PbSeO3 (P21/m) | hybrid DFT (HSE06) | theoretical band gap 4.03 eV [measured: band gap 3.17 eV]
OsAl2 (P6422), no spin | DFT (r2SCAN) | theoretical band gap 0.48 eV
ZnCa2F6 (P-31m) | hybrid DFT (HSE06) | theoretical band gap 8.15 eV
Al2Te5 (C2/m) | hybrid DFT (HSE06) | theoretical band gap 1.43 eV
BaTiP2O8 (C2/m) | hybrid DFT (HSE06) | theoretical band gap 4.45 eV [measured: BaTiP2O8 (phase not stated): band gap 3.8 eV (298 K)]
Ti3Mg2O8 (P63mc) | hybrid DFT (HSE06) | theoretical band gap 4.48 eV
W8Mg15PbO40 (Cm), start: r²SCAN | GW (G0W0@r2SCAN) | theoretical band gap 3.57 eV
FeNi15Sr16O48 (Cm) | r2SCANh | theoretical band gap 2.06 eV
CuBiTe2 (Pnma) | r2SCAN+rVV10 | theoretical band gap 0.36 eV
Sn5O6 (P21/c) | r2SCAN+rVV10 | theoretical band gap 1.77 eV
WZr15O32 (P1) | hybrid DFT (HSE06) | theoretical band gap 2.37 eV
GaScTe3 (Cmc21) | hybrid DFT (HSE06) | theoretical band gap 0.86 eV
Pd3CdS4 (P42/m) | hybrid DFT (HSE06) | theoretical band gap 0.43 eV
ordered Ga1.5Al0.5O3 (P-1) | an optimally tuned hybrid with spin-orbit coupling | theoretical band gap 5.78 eV [measured: Ga1.5Al0.5O3 (alloy, monoclinic beta, C2/m): band gap 5.15 eV (film, XPS energy loss onset)]
La3Si (Pnma) | DFT (r2SCAN) | theoretical band gap 0.00 eV
Nb3BeC (Cmcm) | DFT (r2SCAN) | theoretical band gap 0.00 eV